First-principles data

* TiSi2O6 (space group C2, #5): DFT (r2SCAN) static permittivity that screens a point charge 5.4
* Cd3Te2Se (space group Cc, #9), Cl incorporated on the Te sublattice: a hydrogen-like model (on r²SCAN+rVV10's band mass) (remark: a hydrogen-like estimate) defect's donor level by HSE06, below the conduction-band bottom 0.01 eV, defect's deepest level by HSE06, from the nearer band edge 0.01 eV
* Sc2Ti2O7 (space group I-4, #82): r²SCAN+rVV10, without spin-orbit coupling, averaged at 300 K, over all directions mean hole mass 1.51 mₑ
* Cu23Ag24P (space group P4mm, #99), spin polarization neglected: DFT (r2SCAN) formation energy 0.04 eV/atom
* Nd2Rh4In3 (space group Cmce), (101) surface: DFT (r2SCAN) work function 4.07 eV
* Ca2Ge7O16 (space group P-4b2, #117): PBE0 volume 12.1 Å³/atom; vs measured: volume 11.92 Å³/atom (295 K, diffraction)
* orthorhombic YMnO3 (space group Pnma), transition: either: HSE06 fit to orders Curie-Weiss temperature by the fit to orders in HSE06 34 K; vs measured: Curie-Weiss temperature -4 K (orthorhombic perovskite, powder, fit above 100 K, Curie-Weiss fit)
* BiZr2NbO8 (space group P-1): r²SCAN+rVV10 volume 12.5 Å³/atom
* RuIr2Si2 (space group P-3m1, #164): DFT (r2SCAN) formation energy -0.59 eV/atom
* LiScS2 (space group R-3m, #166): hybrid DFT (HSE06) calculated least direct gap 3.64 eV
* Mg11Mn2O13 (space group Immm, #71): r²SCAN+U formation energy -2.87 eV/atom
* CuCd2(PO4)2 (space group P21/c, #14): r²SCAN+U shear modulus 41 GPa, Young's modulus 110 GPa
* Bi2Sb2S3 (space group R-3m, #166), spin polarization neglected: r²SCAN+D4 formation energy -0.29 eV/atom
* full-Heusler Ni2ZrGa (110), slab: large: RPBE adsorption energy of NH3 by RPBE -0.90 eV
* YSbSe3 (space group P21/m): DD-r²SCANH with spin-orbit coupling calculated band gap 1.47 eV
* MgZrN2 (space group I41/amd): r²SCAN+rVV10 net magnetic moment 0.00 μB/atom
* YPdIn5 (space group P4/mmm): DFT (r2SCAN) shear modulus 28 GPa, Young's modulus 75 GPa
* TaNiGe (space group Pnma): DFT (r2SCAN) bulk modulus 218 GPa
* Na4CuTeO6 (space group C2/c, #15): DFT (r2SCAN) (remark: the magnetic order is undecided) net magnetic moment 0.08 μB/atom
* Rh2SnAs (space group P21/c, #14), compare: mixture: RPBE volume in RPBE 17.61 Å³ per atom, formation energy in RPBE -0.488 eV per atom
* LiSr2Ga7 (001) (space group P-4m2, #115): DFT (r2SCAN) surface energy 0.69 J/m2
* Zn3WN4 (space group Pmn21), (010) surface: DFT (LDA) ionization energy 5.79 eV
* Co3Sn2S2 (space group R-3m), (0001) surface: RPBE adsorption energy of O by RPBE 0.974 eV
* CaGd4O7 (space group P-1, #2), Al in an interstitial position: DFT (r2SCAN) (remark: with the framework broken) binding energy of one added Al atom -3.67 eV